Crystal, Symmetry, Case, Method, Remark, Result, experiment
triclinic Ba₂Na₂O₂S₄U, "P1̄, triclinic", +1.5% equibiaxial strain in (001), DFT (PBEsol), -, calculated E_g^dir 1.385 eV, -
hexagonal Ag₃Co₁₂Pd, "P6̄m2, hexagonal", keeping the Co₁₂Cu₃Pd lattice, DFT (r2SCAN), -, average DOS within approximately ±0.4 eV of the Fermi level 0.723 states/eV per atom; degree of spin polarisation around E_F -67.50 %; largest atomic spin magnetic moment 1.870 μB, -
orthorhombic MgN₂Ti, "Pnma, orthorhombic", -, DFT (PBEsol), -, calculated E_g^dir 0.565 eV, -
Pt2AuCu2Pd3, C2/m, +2.4% uniaxial strain along [010], DFT (r2SCAN), -, atomic volume 14.7 Å3/atom, -
1T-titanium diselenide, "P3̄m1, trigonal", +0.75% uniaxial strain parallel to [112̄0], MGGAC, -, average DOS within approximately ±0.2 eV of the Fermi level 0.130 states/eV per atom, -
orthorhombic Mo₂Re₂TaTi, "Imm2, orthorhombic", -, PET-OMAD-S (machine-learned potential), -, atomic volume 16.2 Å3/atom, -
tetragonal N₂OTaY, "P4mm, tetragonal", keeping the LaTaN₂O lattice, hybrid DFT (HSE06), -, calculated band-gap energy 1.73 eV, "unstrained N2OTaY (alloy, Pnma): band gap = 2.1 eV (diffuse reflectance)"
rhombohedral F₆OsSr, "R3̄, rhombohedral", -, r²SCAN-L, -, total magnetic moment per atom 0.25 Bohr magnetons per atom, -
rhombohedral O₁₂WY₆, "R3̄, rhombohedral", 4 GPa, DD-RSH-CAM, -, calculated band-gap energy 5.46 eV, -
Co3NiAl2, Cm, +1.6% biaxial strain in the (100) plane, MACE-MPA-0 (machine-learned potential), -, strain energy per atom 0.512 meV atom⁻¹; average in-plane stress (tensile positive) 0.285 GPa, -
Cd4SnSe5, I4/mmm, +1.5% uniaxial strain along [110], r²SCAN+D3(BJ), -, calculated band-gap energy 0.00 eV, -
rhombohedral NaSSeY, "R3m, rhombohedral", -, PBE0, -, calculated E_g^dir 4.526 eV, -
tetragonal Al₄GaN₂P₃, "I4̄m2, tetragonal", +0.5% uniaxial strain parallel to [001], DFT (r2SCAN), -, atomic volume 15.7 Å3/atom, -
tetragonal CoTa₇, "I4/mmm, tetragonal", -, PET-OMat-S (machine-learned potential), without LO-TO splitting, highest phonon wavenumber at q = 0 (without LO–TO splitting) 179 cm-1, -
triclinic ordered CoAl₀.₅In₀.₅O₄, "P1̄, triclinic", FM ordering, DFT (r2SCAN), -, total magnetic moment per atom 0.33 Bohr magnetons per atom, -
rhombohedral Bi₂LiO₆Os, "R3, rhombohedral", -, DFT (r2SCAN), -, calculated band-gap energy 0.64 eV, -
tetragonal GeNi₂Pt, "I4̄m2, tetragonal", -, MACE-MPA-0 (machine-learned potential), -, bulk elastic modulus 192 GPa, -
orthorhombic ordered SnS₀.₅Te₀.₅, "Amm2, orthorhombic", -, rev-vdW-DF2, -, reflectance R at λ = 589 nm 57.84 %; 589 nm refractive index 3.900; extinction coefficient at 589 nm 3.604; 193 nm refractive index 0.998; extinction coefficient at 193 nm 1.710, -
tetragonal Cu₂Sn₂Y, "P4/nmm, tetragonal", -2% equibiaxial strain in (001), HSE12s, -, average DOS within approximately ±0.2 eV of the Fermi level 0.294 states/eV per atom; average in-plane stress (tensile positive) -1.922 GPa, -
trigonal Ca₃SeTe₂, "P3̄m1, trigonal", -, SevenNet-0 (machine-learned potential), without LO-TO splitting, highest phonon wavenumber at q = 0 (without LO–TO splitting) 198 cm-1, -
orthorhombic BaNiO₅Yb₂, "Immm, orthorhombic", +1.5% uniaxial strain parallel to [001], hybrid DFT (HSE06), -, atomic volume 13.1 Å3/atom, unstrained BaNiO5Yb2 (Immm): volume = 13.11 Å³/atom (diffraction)
hexagonal BNi₄Y, "P6/mmm, hexagonal", -, SCAN, -, average DOS within approximately ±0.4 eV of the Fermi level 0.573 states/eV per atom, -
trigonal MgO₆Sc₂Sn, "P3̄m1, trigonal", -, MACE-MPA-0+D3(BJ) (machine-learned potential), -, bulk elastic modulus 92 GPa, -
orthorhombic ordered W₀.₅Mo₀.₅S₂, "Cmm2, orthorhombic", -, HSE06+D3(BJ), doubtful: it includes the strain energy of another functional's geometry, formation enthalpy -1.01 eV/atom, -
Ag2CdZn3Ga2S8, P1, at 4 GPa, DFT (PBEsol), -, electron effective mass m* 0.16 m_0, -
tetragonal AuIn₂Ti₃, "P4/mmm, tetragonal", -1.5% equibiaxial strain in (001), rMS-RPBEl, -, average DOS within approximately ±0.2 eV of the Fermi level 0.892 states/eV per atom; average in-plane stress (tensile positive) -2.532 GPa, -
C18H16Cl2N4O2S2, P-1, -, DFT-LDA, doubtful: it includes the strain energy of another functional's geometry, formation enthalpy -0.20 eV/atom, -
triclinic C₁₀H₁₄O₄Pt, "P1̄, triclinic", 4 GPa, rVV10, doubtful, electron effective mass m* 2.47 m_0, -
tetragonal AlNp₂Rh₂, "P4/mbm, tetragonal", -, PET-OMat-S (machine-learned potential), -, bulk elastic modulus 116 GPa, -
SeO2, P42/mbc, -, r²SCAN+D3(BJ), -, atomic volume 14.5 Å3/atom, "volume = 14.75 Å³/atom (286 K, diffraction)"
monoclinic CrFe₃Li₄O₈, "P2/m, monoclinic", -2.4% equibiaxial strain in (001), CHGNet 0.3.0 (machine-learned potential), -, strain energy per atom 8.488 meV atom⁻¹; average in-plane stress (tensile positive) -6.106 GPa, -
rhombohedral Ag₂CoRu₂, "R3m, rhombohedral", magnetic ordering: 120° spiral, WC, -, average DOS within approximately ±0.4 eV of the Fermi level 0.941 states/eV per atom; largest atomic spin magnetic moment 1.645 μB; E − E(parallel-spin start) -1.031 meV per Co atom, -